Computed values

With PBEsol, we obtain for Lu2Si2O7 in C2/m (+2% biaxial strain in the (010) plane, other dimensions held) a mean nearest-neighbor separation of 1.755 Å, a shortest Si–neighbor distance in the first coordination shell of 1.649 Å and a longest Si–neighbour distance in the first coordination sphere of 1.654 Å.
With vdW-DF2, we obtain for Ga₄Sb₃Bi in Pm, monoclinic a V/N of 34.8 A^3/atom.
With r2SCAN+rVV10, we obtain for Ag₉InSnSb in P4mm, tetragonal (uniaxial strain ε = +2.4% along [110]) a density of states within about 0.4 eV of the Fermi energy of 0.301 states/eV per atom.
With r²SCAN, we obtain for WGa₂B₂ in Imm2, orthorhombic (biaxially strained by -2.4% in the (100) plane) (remark: doubtful) a density of states within about 0.2 eV of the Fermi energy of 0.047 states/eV per atom.
Calculations on huntite-type GdGa₃B₄O₁₂ with MACE-MPA-0 (machine-learned potential) yield a ΔE_f of -2.52 eV/atom.
Calculations on Ga₂AlN₃ in Imm2, orthorhombic with PBEsol+D3(BJ) yield a calculated lowest direct bandgap of 2.230 eV. Experimentally, Ga2AlN3 (alloy, P63mc) has a band gap of 4.09 eV (film, photoluminescence peak).
Calculations on layered hexagonal AlN in P63/mmc (started as P63/mmc) with PBE0@PBE yield a calculated lowest direct bandgap of 5.337 eV. Experiment gives AlN (F-43m) a smallest direct gap of 5.93 eV (film, spectroscopic ellipsometry).
Calculations on LaNdH₆ in R3̄m, rhombohedral (uniaxial strain ε = -3% along [112̄0]) with LDA yield a maximum local spin moment of 3.135 Bohr magnetons.
Calculations on ordered In₀.₅Ga₀.₅As in Aem2, orthorhombic (uniaxial strain ε = -1.5% along [001]) with r²SCAN yield a unit-cell parameter a of 8.390 Å, a cell parameter along the b axis of 8.367 Å, a unit cell dimension c of 11.55 Å, a mass per unit volume of 5.478 g/cc, a mean nearest-neighbor separation of 2.496 Å and a shortest Ga–neighbor distance in the first coordination shell of 2.452 Å.
Calculations on CoSnAs₆O₁₈ in P1, triclinic with PBE+U yield a unit-cell parameter a of 6.944 Å, a cell parameter along the b axis of 7.110 Å and a unit cell dimension c of 10.16 Å.
Calculations on KYSi₂O₆ in I4̄2m, tetragonal with MACE-MPA-0+D3(BJ) (machine-learned potential) yield a bulk modulus B of 228 GPa.
With PBE, we obtain for a nanosheet of GeI₂ (germanium(II) iodide) (remark: without LO-TO splitting) a highest-frequency Γ mode without LO–TO splitting of 181 1/cm.
With WC, we obtain for ordered Cs₀.₅Rb₀.₅H in R3̄m, rhombohedral (remark: doubtful) a CBM effective mass of 0.48 m0.
With PBEsol, we obtain for Li2Sn2C3 in R3m (at 6 GPa) a density of states within about 0.2 eV of the Fermi energy of 0.308 states/eV per atom.
With PBE, we obtain for LiCl (lithium chloride) in P6₃mc, hexagonal a V/N of 21.2 A^3/atom. Experimentally, LiCl (Fm-3m) has a volume of 17.00 Å³/atom (diffraction).
With PET-OMat-S (machine-learned potential), we obtain for Hg₂Be₅S₆Te in R3m, rhombohedral a bulk modulus B of 66 GPa.
Calculations on HfSiO₄ (hafnium orthosilicate) in P4̄2₁m, tetragonal (pressurized to 10 GPa) with HSE06 yield a calculated lowest direct bandgap of 4.881 eV.
Calculations on Ni (nickel) with WC yield a density of states within about 0.2 eV of the Fermi energy of 1.702 states/eV per atom, an avg. Fermi velocity v_F of 2.796 10⁵ m/s, a spin polarization near the Fermi level of -79.09 % and a maximum local spin moment of 0.666 Bohr magnetons. In experiments on it, the ordered moment is 0.62 μB (for Ni, neutron scattering).
Calculations on HgZnSSe in P3m1 with HSE06@PBE yield a calculated lowest direct bandgap of 1.104 eV.
With HSE06@PBE, we obtain for rock-salt CaSe in Fm-3m a calculated lowest direct bandgap of 4.171 eV. Measurements on it find a smallest direct gap of 4.9 eV.
With PBE, we obtain for face-centered cubic tantalum metal a density of states within about 0.2 eV of the Fermi energy of 1.204 states/eV per atom and an avg. Fermi velocity v_F of 5.643 10⁵ m/s.
Calculations on TiPtS₄ in P2/m, monoclinic with PBE+D3(BJ) (remark: doubtful: the gap is so narrow that the bands may be inverted) yield a reciprocal of the direction-averaged inverse hole effective mass of 0.432 m0.
Calculations on CuAlF₄ in Cmmm, orthorhombic with PBE+D3(BJ) yield a CBM effective mass of 0.66 m0.
With r²SCAN, we obtain for Sr₂OCl₂ in Cmmm, orthorhombic (using the Ba₂OCl₂ cell parameters) a calculated lowest direct bandgap of 3.874 eV.